Calculated properties

| Compound | Symmetry | System | Method | Remark | Result | lab value |
|---|---|---|---|---|---|---|
| VAg3O4 | Pmn21, No. 31 | - | HSE06 | - | calculated minimum direct energy gap 2.14 eV | - |
| NaBi3O4Cl2 | Amm2 | - | r²SCAN+rVV10 | - | average volume per atom 18.1 Å³ per atom | - |
| SnMgLaH | P4/nmm, No. 129 | - | r2SCAN | - | total magnetic moment per atom 0.00 Bohr magnetons per atom | - |
| ZrInRbBr6 | R3, No. 146 | - | r²SCAN+rVV10 | - | crystal density 4.36 g/cm³; E_hull (compound itself excluded from the hull) 5 meV/atom; crystal binding energy relative to isolated atoms 3.59 eV per atom | - |
| 2H epsilon-GaSe | - | - | a fit to the RPA's screening (on r²SCAN's bands) | - | inverse screening length 1.19 Å⁻¹ | - |
| ZrAl2Te4Cl2 | P-3m1, No. 164 | element: Te | r²SCAN, with a core hole | - | mean Te 3d5/2 core-level binding energy from core-hole calculations 572.60 eV; site-to-site spread in Te 3d5/2 binding energy (max − min) 0.69 eV | - |
| Li7B2 | Pmmn, No. 59 | - | r2SCAN | - | average volume per atom 16.3 Å³ per atom | - |
| Pd4LaGe12 | Im-3, No. 204 | - | a learned potential, quasi-harmonic to first order, on a structure that the potential relaxed and DFT didn't | - | MLIP-predicted CLTE at T = 300 K, averaged over the three axes 9.3 ppm/°C; mean linear thermal expansion coefficient from 300 to 1000 K predicted by a machine-learning potential 9.7 ppm/°C; thermodynamic Grüneisen parameter at 300 K computed with a machine-learned interatomic potential 1.42; thermal pressure coefficient at 300 K from a machine-learning potential 3.00 MPa/K; a-axis CTE at 300 K (MLIP) 9.3 ppm/°C; αb (300 K, MLIP) 9.3 ppm/°C | - |
| YTeSe | Cmcm, No. 63 | - | r²SCAN+rVV10 | - | enthalpy of formation -1.65 eV per atom | - |
| InNbTi | I4mm, No. 107 | - | r²SCAN+rVV10 | - | crystal density 7.57 g/cm³; crystal binding energy relative to isolated atoms 4.88 eV per atom; N(EF) 0.754 per eV per atom | - |
| half-Heusler PbAuEr | - | - | r2SCAN | 4f moments left out | total magnetic moment per atom 0.00 Bohr magnetons per atom | - |
| AlCdSbTe | Cc, No. 9 | - | HSE06 | - | calculated bandgap 1.75 eV | - |
| Sn3ScSbTe3 | Pm-3m, No. 221 | - | r²SCAN+rVV10 | - | average volume per atom 29.6 Å³ per atom | - |
| RbSb3O4I2 | P1, No. 1 | - | r2SCAN | - | total magnetic moment per atom 0.00 Bohr magnetons per atom | - |
| α-Li3BN2 | - | - | HSE06 | - | enthalpy of formation -0.86 eV per atom | formation enthalpy = -534.5 kJ/mol (high-temperature oxide melt drop solution calorimetry) |
| VTlTeO5 | P1, No. 1 | - | r2SCAN | - | calculated minimum direct energy gap 2.93 eV | - |
| rhombohedral TaBiBa2O6 | - | - | r2SCAN | - | largest principal effective mass of holes 0.53 m0; vertical energy spacing from the valence band edge to the next band below 1.90 eV; smallest vertical gap to the next band up among states near the conduction band edge 0.36 eV; closest approach in energy of the top valence band to the next lower band around the VBM 1.47 eV | - |
| Ti2Hf | P6/mmm, No. 191 | - | PBEsol | - | crystal density 8.31 g/cm³; N(EF) 0.91 per eV per atom | - |
| Ca3K2Si3O10 | C2/c, No. 15 | - | r²SCAN, of the electrons alone, at long wavelengths | - | n 1.680; Δn 0.006 | - |
| LiSH | R3m, No. 160 | - | r²SCAN+rVV10 | - | largest principal effective mass of holes 3.43 m0; vertical energy spacing from the valence band edge to the next band below 0.00 eV; minimum vertical separation between the two lowest conduction bands near the CBM 3.15 eV; closest approach in energy of the top valence band to the next lower band around the VBM 0.00 eV; splitting between the spin-up and spin-down conduction band minima 0.00 eV; abs(Ev↑ − Ev↓) 0.00 eV | - |
| Li5NCl2 | R-3m, No. 166 | - | HSE06 | - | calculated bandgap 3.12 eV | - |
| RbAgCrO4 | Cmcm | - | HSE06 | - | calculated bandgap 2.80 eV | - |
| Li3Al3B4O12 | I-43d, No. 220 | - | PBEsol | - | crystal density 2.03 g/cm³ | - |
| Tl2HgGeTe4 | I-42m | - | r²SCAN+rVV10 | - | enthalpy of formation -0.24 eV per atom | - |